First-principles data

1. Sc4Li4Te7Se in R3m: PBEsol V/N 25.3 A^3/atom
2. Au5AgP in P4/mmm, keeping the MgAu5P lattice: r2SCAN near-Fermi-level density of states (DOS, window half-width ≈ 0.2 eV) 0.328 states/eV per atom
3. TiNb2Ta2N5 in P-6m2: r2SCAN V/N 10.6 A^3/atom
4. TiCo2IrSi5 in P3m1, +1% biaxial strain in the (0001) plane, other dimensions held: r2SCAN near-Fermi-level density of states (DOS, window half-width ≈ 0.2 eV) 0.487 states/eV per atom, E_strain 3.266 meV/atom, average of the two in-plane principal stresses (tension taken as positive) 3.929 GPa
5. Al9CoRuNb in R3: PET-OMat-S (machine-learned potential) B_0 116 GPa
6. Cd2BeS2Se in I4mm: PBEsol volumetric mass density 5.599 g/cm^3, avg. NN distance r_NN 2.413 Å, a-axis lattice constant 3.803 Å, c-axis lattice parameter 15.46 Å, average Be-site bond length (6 nearest neighbors) 2.571 Å
7. CsCl-type MgAg: r2SCAN V/N 18.0 A^3/atom [lab value: volume 18.00 Å³/atom (diffraction)]
8. AgPt3Hf4 in Pm: r2SCAN V/N 19.0 A^3/atom
9. AgCuB2Se4 in I-4, (001) biaxial strain, ε_∥ = +1.5%, ε_⊥ = 0: HSE06 avg. NN distance r_NN 2.211 Å, shortest Cu–neighbor distance in the first coordination shell 2.517 Å, longest Cu bond length in the first coordination shell 2.517 Å
10. AgLaCaS2Se in Cmcm: OFR2 m_e* 0.96 mₑ
11. Ru4La2GeSb3 in P-4m2: r2SCAN (remark: doubtful) near-Fermi-level density of states (DOS, window half-width ≈ 0.2 eV) 0.706 states/eV per atom
12. alpha-Al4SiC4: LAK calculated minimum direct band gap 2.395 eV [lab value: smallest direct gap 3.2 eV (hexagonal wurtzite-type Al4SiC4, phase modulated spectroscopic ellipsometry)]